* trigonal Sn5MgS4Te2 (P3m1): HSE06 volume 34.7 Å³/atom
* Nb2Pb (I4/mmm): SevenNet-0 (machine-learned potential) volume 20.3 Å³/atom
* cubic Sr2FeTaO6 (Fm-3m): HSE06 (remark: not the ground state) volume 12.5 Å³/atom [lab value: Sr2FeTaO6 (P21/c): volume = 12.57 Å³/atom (diffraction)]
* tetragonal SrNbIr2Al (I-4m2): r2SCAN volume 20.1 Å³/atom
* monoclinic Zn3Al (C2/m), biaxially strained by +1% in the (010) plane: r2SCAN+D4 (remark: doubtful: the k-mesh, or the interpolation on it, may be too coarse) volume 14.9 Å³/atom
* tetragonal CaCu2As2 (I4/mmm): r2SCAN volume 17.8 Å³/atom
* tetragonal CdPbBi2 (I-42d): PBEsol volume 38.9 Å³/atom
* rhombohedral In3Ga2As4Sb (R3m), biaxially strained by +2% in the (0001) plane: BEEF-vdW volume 30.1 Å³/atom
* tetragonal SrAg2SnSi (I4mm): PET-OMAD-S (machine-learned potential) volume 22.0 Å³/atom
* cubic HfRhCuAl (F-43m): MS0 volume 14.9 Å³/atom
* tetragonal Mo2GeSi3 (P4mm): LDA volume 13.5 Å³/atom
* orthorhombic CsRbCaBrI3 (Imm2): MACE-MPA-0 (machine-learned potential) volume 48.2 Å³/atom
* AuGeAs2 (C2/m), +1.5% biaxial strain in the (010) plane: HSE06 volume 20.5 Å³/atom
* monoclinic Ca4Sn2Te7Se (Pm): r2SCAN+SOC volume 32.3 Å³/atom
* orthorhombic TiSn (Pnma): PBEsol volume 19.7 Å³/atom
* rhombohedral Pb2Hg2SeTe3 (R-3m): r2SCAN+rVV10 volume 29.5 Å³/atom